With PET-OMat-S (machine-learned potential), we obtain for Sc3In3Ga2BAl3N12 (P3) a vt (polycrystal) of 3.813 km s⁻¹ and a Debye characteristic temperature from elastic data of 545.6 K.
Calculations on zinc blende AlP with PBE+D3(BJ) yield an average ε∞ of 8.114, a long-wavelength index of refraction (isotropic average) of 2.849 and a Δn (ne − no) of 0.000. As measured, AlP (F-43m) has an electronic permittivity of 7.5 (sphalerite, derived from refractive index measurements) and a refractive index of 3.03 (near the band-gap wavelength).
With PET-OMAD-S (machine-learned potential), we obtain for the Cd3In (010) surface (Immm) (5.5 Å slab) an E_surf of 0.37 J m-2.
With GGA-PBEsol, we obtain for KLiBi2O6 (R32) an atomic volume of 13.6 Å³ per atom.
With PBE+D3(BJ), we obtain for gallium replacing germanium (site 1 of 2) in Ge2SiN4 (Cc) (substitution level 1/8) (remark: doubtful: it includes the strain energy of another functional's geometry) a ΔE_sub of 0.52 eV.
With PBEsol+D3(BJ), we obtain for a (110)-cut slab of AlAs (approximately 14 Å thick) a CBM depth below vacuum of 4.61 eV.
With rev-vdW-DF2, we obtain for Ge2SSe (Pmc21) a computed minimum direct band gap of 1.084 eV. Experiment gives Ge2SSe (alloy, Pnma) a smallest direct gap of 1.38 eV (polarised absorption and photoreflectance).
With GGA-PBE, we obtain for NaBiZr2O6 (C2/m) a hole effective mass mh* harmonically averaged over directions of 1.718 m₀.